Calculated properties

Compound & Symmetry & Case & Theory & Volume [Å³ per atom] & observed \\
\hline
Zr$_{2}$HfS$_{6}$ & C2/m & - & DFT (PBEsol) & 22.0 & - \\
Rh2O3(II)-type In$_{2}$O$_{3}$ & - & biaxial ε$_{∥}$ = +1.5%, (010) plane & DFT (r2SCAN) & 12.5 & unstrained In2O3 (R-3c): volume 12.61 Å³/atom (diffraction) \\
Al$_{2}$ZnO$_{4}$ spinel & - & - & DFT (r2SCAN) & 9.4 & volume 9.44 Å³/atom (diffraction) \\
Li$_{2}$NaSb & Amm2 & - & DFT (r2SCAN) & 30.3 & - \\